Simulation summary

Formula; Space group; System; Method; Remark; Result; measured
GeSi3; #10; -; GFN1-xTB (tight binding); -; volume per atom 22.5 Å³/atom; -
rhombohedral SbI3; R-3; +0.5% biaxial strain in the (0001) plane; PET-OMat-S+D3(BJ) (machine-learned potential); -; "strain energy per atom 0.197 meV/atom; average in-plane normal stress (+ tensile, − compressive) 0.144 GPa"; -
TaNbC2; P-6; -2.4% biaxial strain in the (0001) plane; GGA-PBE; doubtful: the cell may not be fully relaxed; DOS within ~0.4 eV of EF 0.478 states/eV per atom; -
Ga2FeNiSm; #119; -; MACE-MPA-0 (machine-learned potential); not the ground state; "C44 20.55 GPa; Poisson's ratio from the Hill-averaged bulk and shear moduli 0.354; longitudinal wave speed cL in a polycrystal 3.687 km/s; speed of sound (shear waves, polycrystal) 1.752 km/s; Debye temperature derived from elastic moduli 226.6 K"; -
Sn3Si7; #119; -; GGA-PBEsol; -; DOS within ~0.2 eV of EF 0.147 states/eV per atom; -
ScAlN2; P3m1; at 20 GPa; PBE0; -; calculated bandgap 3.69 eV; -
orthorhombic SiSe2; #72; under biaxial strain of -1.5% in the (001) plane; PBEsol+D3; "doubtful: it relaxed to a cell whose proportions differ from the given one's by over 8%; without LO-TO splitting"; maximum zone-center phonon frequency (no LO-TO splitting) 505 cm^-1; unstrained SiSe2 (bulk chain structure of edge-sharing tetrahedra, Ibam): highest zone-centre phonon = 515 cm⁻¹ (Raman)
LuYO3; #156; under biaxial strain of +3.6% in the (0001) plane; revTPSS; -; volume per atom 13.3 Å³/atom; -
FeVSb; #216; -; SevenNet-l3i5 (machine-learned potential); -; heat of formation -0.25 eV per atom; -
PbBi2ZrO6; R32; at 6 GPa; SevenNet-0 (machine-learned potential); -; volume per atom 15.6 Å³/atom; -
InCl; Cmcm; -; GGA-PBEsol; without LO-TO splitting; maximum zone-center phonon frequency (no LO-TO splitting) 132 cm^-1; -
Sn3Ir2Fe; #65; same cell size and shape as FeCo2Sn3; GGA-PBEsol; -; calculated bandgap 0.00 eV; -
gamma′-Co3Ti; -; -; GGA-PBEsol; -; net magnetization 0.60 μB per atom; -
NbZrC2; #59; -; optB88-vdW; doubtful: it includes the strain energy of another functional's geometry; heat of formation -0.87 eV per atom; -
CsCl-type CoSi; Pm-3m; -; SCAN; -; volume per atom 10.4 Å³/atom; -
Sc4GaN5; I4/mmm; -; PET-MAD-S 1.6+D3(BJ) (machine-learned potential); -; bulk modulus 209 GPa; -
SrC2N2Te2; #15; -; HSE06@PBE; -; calculated bandgap 3.11 eV; -
CdSb2; #33; -; GGA-PBEsol; -; "volumetric mass density 5.633 g/cm^3; mean nearest-neighbour distance 2.791 Å; lattice constant a 11.11 Å; lattice constant b 6.162 Å; unit-cell edge length c 6.129 Å; mean bond length between the Sb site and its 2 nearest neighbours 2.795 Å"; -
GeSiO4; I-4; -; LDA; -; calculated bandgap 4.66 eV; -
body-centered cubic Ga; #229; -; GGA-PBE; doubtful; E − E(Cmce) 19.52 meV/atom; -
NiPtHf2Si2; #11; same cell size and shape as Ti2PtNiSi2; SCAN; -; DOS within ~0.4 eV of EF 0.280 states/eV per atom; -
AlGaN2; #26; uniaxially strained by -1% along [010]; r²SCAN; -; static εr 8.9; -
β-Si3N4; -; +2.25% [11-20]/[1-100] shear strain; GGA-PBE; -; me* 0.51 mₑ; Si3N4 (amorphous): electron mass = 0.5 m_e (film, approximate value)
In2O3; #12; -; GGA-PBEsol; -; "lattice constant a 12.11 Å; lattice constant b 3.310 Å; unit-cell edge length c 6.856 Å; volumetric mass density 6.989 g/cm^3; mean nearest-neighbour distance 2.088 Å; conventional unit cell angle β 106.3 degrees"; In2O3 (bixbyite, Ia-3): density = 7.12 g/cm³ (theoretical density from X-ray cell)